Computed values

When GaAs (+1.2% uniaxial strain along [110]) is calculated with DFT (PBEsol), the volume is 22.9 Å³/atom. Experiment gives unstrained GaAs (F-43m) a volume of 22.59 Å³/atom (diffraction).

When cuprite-type Ag2O is calculated with DFT (r2SCAN), the volume is 18.0 Å³/atom. As measured, it has a volume of 17.98 Å³/atom (diffraction).

When RuWHfC (P-6m2) is calculated with DFT (PBEsol), the volume is 13.6 Å³/atom.

When AlBaGe (P-6m2) is calculated with DFT (PBE), the volume is 28.9 Å³/atom.

When half-Heusler SnAuSc (F-43m) (at 1.5 GPa) is calculated with DFT (r2SCAN), the volume is 22.2 Å³/atom. Measurements on SnAuSc (F-43m) at ambient pressure find a volume of 22.04 Å³/atom (diffraction).

We ran DFT (r2SCAN) on Cu3Au-type Rh3Hf and found that its volume is 15.0 Å³/atom. Experimentally, it has a volume of 14.96 Å³/atom (diffraction).

We ran DFT (PBEsol) on half-Heusler ScNiSb (F-43m) (-0.5% biaxial strain in the (111) plane) and found that its volume is 18.2 Å³/atom.

When hcp Zr is calculated with DFT (r2SCAN), the volume is 23.4 Å³/atom. As measured, it has a volume of 23.28 Å³/atom (diffraction).

When Al3CuPt (P3m1) is calculated with PW91, the volume is 16.0 Å³/atom.

When lonsdaleite (C) (P63/mmc) is calculated with DFT (PBE), the volume is 5.7 Å³/atom. In the lab, it shows a volume of 5.56 Å³/atom (diffraction).

We ran DFT (PBE) on AlB2-type ScB2 (P6/mmm) and found that its volume is 10.0 Å³/atom. In experiments on it, the volume is 10.08 Å³/atom (diffraction).

We ran DFT-LDA on rock-salt CdTe and found that its volume is 25.9 Å³/atom. Measurements on CdTe (F-43m) find a volume of 34.01 Å³/atom (diffraction).